GeO2 (No. 62) was studied in GGA-PBEsol (remark: doubtful: it relaxed to a cell whose proportions differ from the given one's by over 8%), where its volume equals 12 Å3/atom. Experimentally, GeO2 (P42/mnm) has a volume of 9.26 Å³/atom (diffraction).
ScAgSe2 (P212121) was studied in HSE06, where its volume equals 22 Å3/atom.
ordered Cs0.75Na0.25Te (No. 71) was studied in r²SCAN, where its volume equals 50 Å3/atom.
Mg4CoIr3Sn4 (No. 121) was studied in MACE-MPA-0 (machine-learned potential), where its volume equals 19 Å3/atom.
Rb3LuF6 (No. 12) was studied in PET-MAD-S 1.6 (machine-learned potential), where its volume equals 20 Å3/atom.
Within r²SCAN, HfSn3O8 (No. 3) is found to have a volume of 12 Å3/atom.
Hf2ZrTaS8 (No. 12) was studied in rVV10, where its volume equals 22 Å3/atom.
Ge4C (No. 166) was studied in GGA-PBEsol, where its volume equals 18 Å3/atom.